Within optB88-vdW, Ga substituting for Zn in ZnIn2Se4 [I41/amd] (1 in 4) is found to have a computed E_gap (HOMO-LUMO) of 0.000 eV.
Y4Al2O (100) [I4/mmm] (t_film = 6.8 Å) was studied in SOGGA, where its electronic density of states near the Fermi level (within about 0.2 eV) equals 1.009 states/eV per atom.
Within LDA, fcc Pd (111) (t_film = 4.5 Å) is found to have an electron work function of 5.65 eV. In experiments on the (111) surface of Pd (Fm-3m), the work function is 5.55 eV ((111) face).
A neutral Ge-on-Si antisite (next to 5 Pt, 2 Si and 1 Ti) in TiPt3Si3Ge [Pm] (32-atom cell) was studied in r2SCAN, where its average displacement of first-nearest-neighbor atoms away from the defect site equals 0.052 Å and its maximum atomic displacement in the host lattice equals 0.101 Å.